Q: What does r2SCAN+SOC give for Zn₂MoTi₂Zr (Cmmm, #65) (+1.5% uniaxial strain along [001])?
A: The calculated band gap is 0.00 eV.

Q: What does PBEsol give for Fe₂Si (P-3m1, #164) (-1.6% uniaxial strain along [0001])?
A: The magnetic moment is 0.66 μB/atom.

Q: What does rev-vdW-DF2 give for VZr₂S₄Te₂ (Cm, #8) (+1.5% shear strain between [010] and [001])?
A: The density of states within about 0.2 eV of the Fermi level is 0.494 states/eV per atom, the spin polarisation near the Fermi level is 73.00 %, the largest spin moment on one atom is 1.155 μB, the energy relative to the unstrained cell is 0.493 meV/atom and the shear stress is 0.432 GPa.

Q: What does vdW-DF2 give for Ag2SiSe2S (Cmc21)?
A: The formation energy is -0.32 eV/atom.

Task: estimate the r2SCAN result for Al₇P₂N₃Sb₂ (Cm, #8).
Answer: volume 17.0 Å³/atom

Experimentally, unstrained InSb (zinc blende, F-43m) has a band gap of 0.23 eV (literature experimental data extrapolated to 0 K).
Q: What does HSE06 give for InSb (R3m) (on the lattice of BiSb)?
A: The calculated band gap is 0.00 eV.

Q: What does BEEF-vdW give for Fe₄NbHf₂Ge₄ (Immm, #71) (no spin)?
A: The density of states within about 0.4 eV of the Fermi level is 0.967 states/eV per atom.

Task: estimate the MS0 result for Mn₂N (Pnnm, #58).
Answer: volume 9.8 Å³/atom

Task: estimate the HSE06 result for Ca2Nb2SnGe (Cmcm) (+1% uniaxial strain along [010], other dimensions held).
Answer: calculated band gap 0.00 eV

Task: estimate the PBEsol result for Al₂CoGd (Cmmm, #65).
Answer: density 6.219 g/cm³, mean distance to the nearest neighbour 2.556 Å, lattice constant a 4.165 Å, lattice constant b 18.10 Å, lattice constant c 3.827 Å and mean distance from the Al site to its first shell of neighbours 2.462 Å

Task: estimate the LDA result for C₃H₁₂AlN (R3m, #160).
Answer: volume 8.4 Å³/atom

Q: What does SevenNet-l3i5 (machine-learned potential) give for Sn₄CuPdNi₂ (P-3m1, #164)?
A: The formation energy is -0.26 eV/atom.

Task: estimate the r2SCAN result for Sn₃Pd₈ (C2/m, #12) (+4.5% uniaxial strain along [100]) (remark: doubtful: the average over energy may be far from the value at the Fermi level itself, and can even change the other way).
Answer: density of states within about 0.4 eV of the Fermi level 0.427 states/eV per atom

Q: What does r2SCAN give for Al₄CdSb₄Se (R3m, #160) (+2.4% uniaxial strain along [11-20], other dimensions held)?
A: The hole mass (harmonic mean over directions) is 0.217 m_e, the energy relative to the unstrained cell is 4.907 meV/atom and the uniaxial stress, positive in tension is 2.228 GPa.

Q: What does r2SCAN give for Sc5AuAg4 (P4/mmm)?
A: The density is 7.146 g/cm³, the mean distance to the nearest neighbour is 2.945 Å, the lattice constant a is 3.412 Å, the lattice constant c is 17.03 Å and the mean distance from the Au site to its 8 nearest neighbours is 2.926 Å.

Task: estimate the r2SCAN result for Ni₂SrP₂ (I4/mmm, #139) (+1.2% biaxial strain in the (110) plane).
Answer: lattice constant a 3.888 Å, lattice constant c 11.26 Å, density 5.208 g/cm³, mean distance to the nearest neighbour 2.429 Å, shortest distance from P to its first shell of neighbours 2.232 Å and longest distance from P to its first shell of neighbours 2.232 Å